DFT results

Ti4Ru5Ni (P4/mmm), Fe substituting for Ru (next to 4 Ni, 6 Ru and 4 Ti), 10% Fe | DFT-PBEsol | unit cell dimension a 3.046 angstrom | lattice parameter c 14.71 angstrom | mean dopant-site bond length (CN = 14) 2.730 angstrom | lattice volume change on a per-atom basis -0.667 %
SnSSe (No. 156), As at the Se position (As_Se) (site 1 of 2), on 1 of 8 sublattice sites | PBE+D3(BJ) | unit cell dimension a 3.727 angstrom | lattice parameter c 11.97 angstrom | mean dopant-site bond length (CN = 3) 2.722 angstrom | lattice volume change on a per-atom basis -0.391 %
NaLiPt4 (No. 216), Pb at the Na position (Pb_Na), on 1 of 4 sublattice sites | DFT-PBE | unit cell dimension a 7.540 angstrom | mean dopant-site bond length (CN = 16) 3.196 angstrom | lattice volume change on a per-atom basis 1.188 %
zincblende SiSn | DFT-r2SCAN | unit cell dimension a 6.015 angstrom | volumetric mass density 4.481 g cm⁻³ | average nearest-neighbor distance 2.604 angstrom | mean Sn–neighbor distance (4 nearest neighbors) 2.604 angstrom
CuPt-ordered In2PAs (No. 160) | DFT-PBEsol | unit cell dimension a 4.228 angstrom | lattice parameter c 20.74 angstrom | volumetric mass density 5.206 g cm⁻³ | average nearest-neighbor distance 2.570 angstrom | mean P–neighbor distance (4 nearest neighbors) 2.566 angstrom
Ta2VC3 (No. 12) | DFT-PBEsol | unit cell dimension a 5.336 angstrom | lattice parameter b 9.217 angstrom | lattice parameter c 3.078 angstrom
GaAl5P6 (No. 6), As at the P position (As_P) (site 6 of 6), on 1 of 12 sublattice sites | DFT-PBEsol | unit cell dimension a 6.718 angstrom | lattice parameter b 3.879 angstrom | lattice parameter c 9.490 angstrom | mean dopant-site bond length (CN = 4) 2.427 angstrom | lattice volume change on a per-atom basis 0.939 %
low cristobalite (silica) | DFT (LDA) | unit cell dimension a 4.957 angstrom | lattice parameter c 6.885 angstrom | volumetric mass density 2.359 g cm⁻³ | average nearest-neighbor distance 1.613 angstrom | shortest interatomic distance d_min 1.613 angstrom; vs lab value: a = 4.97, c = 6.94 Å (low-cristobalite), density 2.26 g/cm³ (cristobalite, X-ray density, phase in fly ash sintered at 1200 C, X-ray diffraction)
cubic strontium fluoride (No. 225), Ag at the Sr position (Ag_Sr), on 1 of 8 sublattice sites | DFT-r2SCAN | unit cell dimension a 5.758 angstrom | mean dopant-site bond length (CN = 8) 2.425 angstrom | lattice volume change on a per-atom basis -2.067 %
w-BN (P63mc), Ge substituting for B, 1 in 18 | DFT-PBEsol | unit cell dimension a 2.577 angstrom | lattice parameter c 4.290 angstrom | mean dopant-site bond length (CN = 4) 1.814 angstrom | lattice volume change on a per-atom basis 4.819 %
C3GeSi6 (No. 8), Al at the C position (Al_C) (site 1 of 3), on 1 of 9 sublattice sites | DFT-PBEsol | unit cell dimension a 5.893 angstrom | lattice parameter b 3.405 angstrom | lattice parameter c 14.75 angstrom | mean dopant-site bond length (CN = 4) 2.332 angstrom | lattice volume change on a per-atom basis 6.881 %
CdInAlO4 (Imma), P substituting for O (next to 1 Al, 1 Cd and 2 In), 1 in 16 | DFT-r2SCAN | unit cell dimension a 6.011 angstrom | lattice parameter b 6.424 angstrom | lattice parameter c 9.164 angstrom | mean dopant-site bond length (CN = 4) 2.413 angstrom | lattice volume change on a per-atom basis 3.995 %
La4N2Se3 (No. 58) | DFT-PBE | unit cell dimension a 7.196 angstrom | lattice parameter b 15.94 angstrom | lattice parameter c 4.127 angstrom | volumetric mass density 5.755 g cm⁻³ | average nearest-neighbor distance 2.626 angstrom | shortest interatomic distance d_min 2.372 angstrom
In2Al2PSb3 (No. 156), Cd at the Al position (Cd_Al) (next to 4 Sb), doped with 12.5% cadmium | DFT-PBEsol | unit cell dimension a 4.356 angstrom | lattice parameter c 14.45 angstrom | mean dopant-site bond length (CN = 4) 2.732 angstrom | lattice volume change on a per-atom basis 0.579 %
InGa2N3 (No. 8), Al at the In position (Al_In) (site 1 of 2), on 1 of 4 sublattice sites | DFT-PBEsol | unit cell dimension a 16.93 angstrom | lattice parameter b 3.255 angstrom | lattice parameter c 5.656 angstrom | mean dopant-site bond length (CN = 4) 1.927 angstrom | lattice volume change on a per-atom basis -3.165 %
RuAl2 (No. 139) | DFT-PBE | unit cell dimension a 3.154 angstrom | lattice parameter c 8.455 angstrom
alpha-gallium oxide (No. 167) | DFT-PBEsol | unit cell dimension a 4.998 angstrom | lattice parameter c 13.44 angstrom; vs lab value: a = 4.979, c = 13.429 Å (α (corundum type), 297 K, X-ray diffraction)
TiSi, (100) film, about 11 Å thick | DFT-PBEsol | unit cell dimension a 3.790 angstrom | lattice parameter b 4.112 angstrom | average nearest-neighbor distance 2.609 angstrom | thickness t measured between outermost atomic centres 9.091 angstrom
L12-ordered Au3Cu, Ni at the Cu position (Ni_Cu), on 1 of 8 sublattice sites | DFT-PBEsol | unit cell dimension a 3.971 angstrom | mean dopant-site bond length (CN = 12) 2.800 angstrom | lattice volume change on a per-atom basis -0.257 %
HfWO5 (No. 6) | DFT-r2SCAN | unit cell dimension a 3.883 angstrom | lattice parameter b 3.780 angstrom | lattice parameter c 6.530 angstrom | volumetric mass density 7.739 g cm⁻³ | average nearest-neighbor distance 1.887 angstrom | mean W–neighbor distance (6 nearest neighbors) 1.918 angstrom
GaAl2 (No. 139) | DFT-PBE | unit cell dimension a 2.924 angstrom | lattice parameter c 12.04 angstrom | volumetric mass density 3.990 g cm⁻³ | average nearest-neighbor distance 2.861 angstrom | shortest interatomic distance d_min 2.841 angstrom
α-cobalt sulfate, H at the O position (H_O) (1-fold site), on 1 of 24 sublattice sites | DFT-PBE | unit cell dimension a 5.539 angstrom | lattice parameter b 7.821 angstrom | lattice parameter c 6.872 angstrom | mean distance between the dopant and the closest atom 1.361 angstrom | lattice volume change on a per-atom basis 6.545 %
HZO (No. 4) | DFT-PBEsol | unit cell dimension a 5.098 angstrom | lattice parameter b 5.183 angstrom | lattice parameter c 5.268 angstrom | volumetric mass density 8.074 g cm⁻³ | average nearest-neighbor distance 2.072 angstrom | β angle of the conventional unit cell 99.54 degrees
AuZn (P63/mmc) | DFT-PBE | unit cell dimension a 4.033 angstrom | lattice parameter c 5.454 angstrom | volumetric mass density 11.34 g cm⁻³ | average nearest-neighbor distance 2.698 angstrom | shortest interatomic distance d_min 2.698 angstrom
orthorhombic platinum monogermanide | DFT-PBEsol | unit cell dimension a 5.740 angstrom | lattice parameter b 3.702 angstrom | lattice parameter c 6.090 angstrom | volumetric mass density 13.74 g cm⁻³ | average nearest-neighbor distance 2.487 angstrom | shortest interatomic distance d_min 2.487 angstrom; vs lab value: a = 5.75, b = 3.72, c = 6.11 Å (powder, X-ray diffraction, on the paper's own axes)
zinc-blende GaN (F-43m), Se substituting for N, 1 in 16 | DFT-r2SCAN | unit cell dimension a 4.581 angstrom | mean dopant-site bond length (CN = 4) 2.367 angstrom | lattice volume change on a per-atom basis 5.620 %
PtCoO2 delafossite, N at the O position (N_O), doped with 25% nitrogen | DFT-PBEsol | unit cell dimension a 2.783 angstrom | lattice parameter c 17.92 angstrom | mean dopant-site bond length (CN = 4) 1.878 angstrom | lattice volume change on a per-atom basis -0.718 %
AlBN2 (No. 156), Si at the Al position (Si_Al) (site 1 of 2), (0001) biaxial strain ε∥ = -2% (ordered-cell indexing), 1 of 8 sublattice sites | DFT-PBEsol | unit cell dimension a 2.785 angstrom | lattice parameter c 9.418 angstrom | mean dopant-site bond length (CN = 4) 1.748 angstrom | lattice volume change on a per-atom basis 0.085 %
MnCo2Pd (No. 99) | DFT-PBE | unit cell dimension a 2.747 angstrom | lattice parameter c 6.828 angstrom | volumetric mass density 8.998 g cm⁻³ | average nearest-neighbor distance 2.509 angstrom | shortest interatomic distance d_min 2.400 angstrom
NbMoC2 (P-3m1), Ta substituting for Nb, 11.1% Ta | DFT-r2SCAN | unit cell dimension a 3.021 angstrom | lattice parameter c 5.649 angstrom | mean dopant-site bond length (CN = 6) 2.263 angstrom | lattice volume change on a per-atom basis 0.002 %
SrZn13 (No. 226) | DFT-PBEsol | unit cell dimension a 12.04 angstrom; vs lab value: a = 12.22 Å (NaZn13 type (D2_3))
chromium antimony trisulfide (No. 156) | rev-vdW-DF2 | unit cell dimension a 3.781 angstrom | lattice parameter c 9.096 angstrom | volumetric mass density 3.979 g cm⁻³ | average nearest-neighbor distance 2.414 angstrom | mean layer spacing 9.096 angstrom